Calculated properties

compound; space group; system; measured; functional; volume [Å³/atom]
wurtzite ZnO; P63mc; -; volume = 11.90 Å³/atom (293 K, diffraction); DFT (LDA); 11.5
ordered MgS0.5Se0.5; Cm; -; -; DFT (r2SCAN); 24.3
ScInAlN3; P3m1; ε_biax = -1% in the (0001) plane; -; PET-OMat-S (machine-learned potential); 10.8
WP; P-6m2; ε_biax = -3% in the (0001) plane; unstrained WP (Pnma): volume = 14.39 Å³/atom (diffraction); PET-OMat-S (machine-learned potential); 14.0
TiMo2; Fmmm; ε_biax = +1% in the (010) plane; -; DFT-PBE; 16.2
WMoN; I41md; under uniaxial strain of -1% in the [110] direction; -; DFT-PBEsol; 11.8
CaO; -; pressurized to 12 GPa; CaO (Fm-3m) at ambient pressure: volume = 13.97 Å³/atom (293 K, diffraction); rigid-ion Morse (force field); 12.6
c-TiS2; -; -; TiS2 (C2/m): volume = 39.12 Å³/atom (diffraction); PET-OMAD-S+D3(BJ) (machine-learned potential); 17.3
La5N4Sb; C2/m; ε_biax = -0.5% in the (010) plane; -; PET-OMat-S (machine-learned potential); 22.6
W3Mo4; R3m; -0.75% uniaxial strain along [0001]; -; EAM (force field); 15.8
CaMgS2; Fd-3m; -; -; DFT-PBEsol; 19.8
ordered AlP0.8As0.2; I-4; ε_biax = -2% in the (001) plane; -; PET-OMAD-S (machine-learned potential); 20.5
Ti2AlC MAX phase; -; pressurized to 3 GPa; -; DFT (LDA); 13.1
ZnSe; P3m1; -; ZnSe (F-43m): volume = 22.55 Å³/atom (diffraction); DFT-PBE; 23.5
NbWS2Se2; P-6m2; ε_biax = +1% in the (0001) plane; -; PBE+D3(BJ); 19.5
FeCoPdCu; Pmmm; -; -; DFT-PBEsol; 12.2